Computed values

In4GaN5 (space group I-4, no. 82) | HISS | effective mass of electrons: 0.13 m0
Ca2TeF2 (space group P-3m1, no. 164) | DFT-r2SCAN (remark: without LO-TO splitting) | highest phonon wavenumber at q = 0 (without LO–TO splitting): 315 1/cm
AgSc2CSn (space group P4/mmm, no. 123) | DFT-r2SCAN | a-axis lattice constant: 4.511 Å | length of lattice vector c: 4.440 Å | mass per unit volume: 6.038 g/cm3 | avg. NN distance rNN: 2.423 Å
MnNi5Fe2 (space group I4/mmm), -3% biaxial strain in the (001) plane, other dimensions held | DFT-PBEsol | net magnetization: 1.3 Bohr magnetons per atom
Hf4Ta4MnRu7 (space group P-43m) | r²SCAN+SOC | calculated VBM–CBM gap: 0.0 eV
Sr2YVO6 (space group P21/c, no. 14), 8 GPa | DFT-PBEsol | calculated VBM–CBM gap: 1.8 eV
Ag2HgSnSe4 (space group Pmn21), -1% uniaxial strain along [001] | MACE-MPA-0 (machine-learned potential) | ΔE vs. the undeformed cell: 0.453 meV atom⁻¹ | uniaxial tensile stress (negative in compression): -0.495 GPa
Cu3CoPtNi (space group P4mm) | DFT-PBEsol | net magnetization: 0.4 Bohr magnetons per atom
TiVCr2N4 (space group Pmm2), at 4.5 GPa | SCAN | density of electronic states g(E) within roughly 0.2 eV on either side of the Fermi level: 0.416 states/eV per atom | spin polarization near the Fermi level: 34.40 % | largest local spin magnetic moment μ_spin: 2.693 μ_B
FeTi2Si2 (space group Immm, no. 71) | DFT-PBEsol | lowest zone-centre optic mode frequency (negative when imaginary): 168.1 1/cm
ilmenite-type NiTiO3, ordering with R-3 symmetry, 25% of pairs unlike | rigid-ion Morse (force field) | cell volume per atom: 10 Å3/atom [observed: NiTiO3 (R-3): volume 10.08 Å³/atom (diffraction)]
Hg2Cd3S3Se2 (space group R3m, no. 160) | DFT-PBEsol | calculated VBM–CBM gap: 0.0 eV
VIr3 (space group I4/mmm, no. 139) | DFT (LDA) | density of electronic states g(E) within roughly 0.2 eV on either side of the Fermi level: 0.730 states/eV per atom | mean carrier speed at the Fermi energy: 4.306 10⁵ m/s
Zr5S4Se6 (space group C2/m, no. 12) | DFT (LDA) (remark: doubtful: it includes the strain energy of another functional's geometry) | formation energy: -1.6 eV atom⁻¹
BAl3SbAs3 (space group P3m1, no. 156) | DFT-PBEsol | bulk modulus B0: 71 GPa
Mg4Be3S6Se (space group R3m, no. 160) | DFT-HSE06 | formation energy: -1.2 eV atom⁻¹
LaNiSb (space group P63/mmc, no. 194), (10-10) plane strained biaxially by +3.6% | OFR2 | calculated VBM–CBM gap: 0.0 eV
Pb5Se5Te (space group C2/m, no. 12) | DFT-r2SCAN | mass per unit volume: 7.509 g/cm3 | avg. NN distance rNN: 2.948 Å | a-axis lattice constant: 13.46 Å | lattice parameter b: 6.135 Å | length of lattice vector c: 8.807 Å | interaxial angle β in the conventional cell: 108.6 °
LaPt4Si (space group Cmmm, no. 65) | DFT (LDA) | density of electronic states g(E) within roughly 0.2 eV on either side of the Fermi level: 0.445 states/eV per atom
Tl2CdTiS4 (space group I-42m, no. 121) | TM | effective mass of electrons: 0.33 m0
Fe4CoNi3 (space group Fmm2, no. 42) | SevenNet-l3i5 (machine-learned potential) (remark: not the ground state) | cell volume per atom: 11 Å3/atom
CrPt (space group P4/mmm), -1% uniaxial strain along [001] | DFT-PBEsol | a-axis lattice constant: 2.663 Å | length of lattice vector c: 3.780 Å | mass per unit volume: 15.31 g/cm3 | avg. NN distance rNN: 2.663 Å | minimum first-shell distance around Pt: 2.663 Å | longest center-to-vertex distance in the Pt coordination polyhedron: 2.668 Å
Mg2RuH6 (space group Fm-3m, no. 225) | DFT-HSE06 | a-axis lattice constant: 6.577 Å | mass per unit volume: 3.636 g/cm3 | avg. NN distance rNN: 1.814 Å | minimum first-shell distance around Mg: 2.325 Å | longest center-to-vertex distance in the Mg coordination polyhedron: 2.325 Å
Chevrel-phase Mo3Te4, uniaxial [0001] strain of +2%, laterally clamped | DFT-HSE06 | ΔE vs. the undeformed cell: 1.366 meV atom⁻¹ | uniaxial tensile stress (negative in compression): 0.929 GPa